Computed values

formula	symmetry	method	remark	result	observed
HgCd3SSe3	R3m, no. 160	Stillinger-Weber (force field)	-	G_Hill 29.75 GPa; E_Hill 75.68 GPa; elastic stiffness coefficient c11 97.29 GPa; elastic stiffness coefficient c12 35.32 GPa; elastic stiffness coefficient c13 32.67 GPa; elastic stiffness coefficient c33 102.1 GPa	-
InAlGa2O6	R3	DFT (PBEsol)	-	G_Hill 89.72 GPa; E_Hill 234.9 GPa; elastic stiffness coefficient c11 362.8 GPa; elastic stiffness coefficient c12 167.2 GPa; elastic stiffness coefficient c13 120.5 GPa; elastic stiffness coefficient c33 315.8 GPa	-
AlGa3B2AsSb5	Cm, no. 8	PET-OMat-S (machine-learned potential)	-	G_Hill 32.84 GPa; E_Hill 82.62 GPa; largest normal-mode wavenumber at the simulation cell's Brillouin-zone center 500.4 cm⁻¹; enthalpy of mixing ΔH_mix from the P1 end members Ga3Al3AsSb5 and Ga3B3AsSb5 30.19 meV per atom	-
Bi4O4TeSe	Cmmm, no. 65	MACE-MPA-0 (machine-learned potential)	-	G_Hill 23.75 GPa; E_Hill 65.25 GPa; largest normal-mode wavenumber at the simulation cell's Brillouin-zone center 454.5 cm⁻¹; enthalpy of mixing ΔH_mix from the I4/mmm end members Bi2O2Se and Bi2O2Te 8.690 meV per atom	-
HfTi4N5	R-3m	GFN1-xTB (tight binding)	-	G_Hill 109.0 GPa; E_Hill 281.5 GPa; elastic stiffness coefficient c11 375.5 GPa; elastic stiffness coefficient c12 159.2 GPa; elastic stiffness coefficient c13 146.4 GPa; elastic stiffness coefficient c33 362.4 GPa	Ti0.8Hf0.2N (alloy, Fm-3m): Young's modulus 447 GPa (film, Berkovich nanoindentation)
MgO	-	PET-OMat-S (machine-learned potential)	-	G_Hill 116.5 GPa; E_Hill 278.7 GPa; elastic stiffness coefficient c11 271.5 GPa; elastic stiffness coefficient c12 93.16 GPa; elastic stiffness coefficient c44 139.4 GPa; Hill-averaged Poisson ratio 0.196	shear modulus 130 GPa (periclase, 298 K), Young's modulus 310 GPa (ceramic, 298 K), C11 297.08 GPa (single crystal, 298 K), C12 92 GPa (single crystal), C44 155 GPa (periclase, single crystal, 298 K, adiabatic), Poisson's ratio 0.18 (cubic)
Cd2HgS2Se	P3m1	Stillinger-Weber (force field)	-	G_Hill 31.94 GPa; E_Hill 81.52 GPa; elastic stiffness coefficient c11 106.5 GPa; elastic stiffness coefficient c12 39.36 GPa; elastic stiffness coefficient c13 36.14 GPa; elastic stiffness coefficient c33 109.9 GPa	-
MoNb2CN2	P-6m2, no. 187	MACE-MPA-0 (machine-learned potential)	-	G_Hill 105.8 GPa; E_Hill 286.3 GPa; elastic stiffness coefficient c11 486.3 GPa; elastic stiffness coefficient c12 244.3 GPa; elastic stiffness coefficient c13 212.0 GPa; elastic stiffness coefficient c33 626.1 GPa	-
GaTlTe2	I4/mcm, no. 140	PET-OMat-S (machine-learned potential)	-	G_Hill 10.93 GPa; E_Hill 27.65 GPa; elastic stiffness coefficient c11 29.81 GPa; elastic stiffness coefficient c12 13.18 GPa; elastic stiffness coefficient c13 10.37 GPa; elastic stiffness coefficient c33 52.90 GPa	-
ordered Sn0.5Si0.5O2	C222_1, no. 20	DFT (PBEsol)	-	G_Hill 15.48 GPa; E_Hill 31.20 GPa; Hill-averaged Poisson ratio 0.007; polycrystalline longitudinal sound velocity 2.937 km s⁻¹; polycrystalline transverse sound velocity 2.069 km s⁻¹	-
RhNi2Al3	C2/m	MACE-MPA-0 (machine-learned potential)	-	G_Hill 67.93 GPa; E_Hill 180.7 GPa	-
Al6AsP2Sb3	P31m, no. 157	MACE-MPA-0 (machine-learned potential)	-	G_Hill 31.24 GPa; E_Hill 81.31 GPa; largest normal-mode wavenumber at the simulation cell's Brillouin-zone center 385.5 cm⁻¹; enthalpy of mixing ΔH_mix from the P3m1 end members Al2AsSb and Al2PSb -2.918 meV per atom	-
Zn2Hg2BeTe5	R3m, no. 160	PET-MAD-S 1.6+D3(BJ) (machine-learned potential)	-	G_Hill 19.87 GPa; E_Hill 52.20 GPa; elastic stiffness coefficient c11 72.97 GPa; elastic stiffness coefficient c12 30.29 GPa; elastic stiffness coefficient c13 30.11 GPa; elastic stiffness coefficient c33 95.96 GPa	-
Hg2ZnSeTe2	I-4m2	DFT (PBE)	doubtful	G_Hill 15.25 GPa; E_Hill 40.55 GPa; elastic stiffness coefficient c11 63.61 GPa; elastic stiffness coefficient c12 21.81 GPa; elastic stiffness coefficient c13 33.21 GPa; elastic stiffness coefficient c33 52.35 GPa	-
In3AlSc2N6	P2/m, no. 10	PET-OMat-S (machine-learned potential)	-	G_Hill 103.1 GPa; E_Hill 258.6 GPa; largest normal-mode wavenumber at the simulation cell's Brillouin-zone center 606.6 cm⁻¹; Hill-averaged Poisson ratio 0.253; polycrystalline longitudinal sound velocity 6.989 km s⁻¹; polycrystalline transverse sound velocity 4.016 km s⁻¹	-
NiCo3B2	Fmm2, no. 42	PET-OMat-S (machine-learned potential)	-	G_Hill 111.9 GPa; E_Hill 293.7 GPa; largest normal-mode wavenumber at the simulation cell's Brillouin-zone center 510.0 cm⁻¹	-